HSE06+D3(BJ) gives Br<sub>5</sub>Ca<sub>2</sub>CdI (#8) (under uniaxial strain of +2.4% in the [010] direction) a volume of 31.5 Å³/atom.
DFT (PBEsol) predicts that ordered Ba<sub>0.25</sub>Sr<sub>0.5</sub>Ca<sub>0.25</sub>Se (#10) (under uniaxial strain of -3% in the [100] direction) has a volume of 29.7 Å³/atom.
DFT (PBEsol) predicts that CaNbSbO6 (Cm) (remark: doubtful) has a hole mass (harmonic mean over directions) of 2.141 m_e.
In the lab, unstrained AgGaO2 (Pna21) shows a volume of 13.59 Å³/atom (293 K, diffraction). DFT (r2SCAN) predicts that AgGaO<sub>2</sub> (#122) (under uniaxial strain of +2.4% in the [110] direction) has a volume of 13.5 Å³/atom.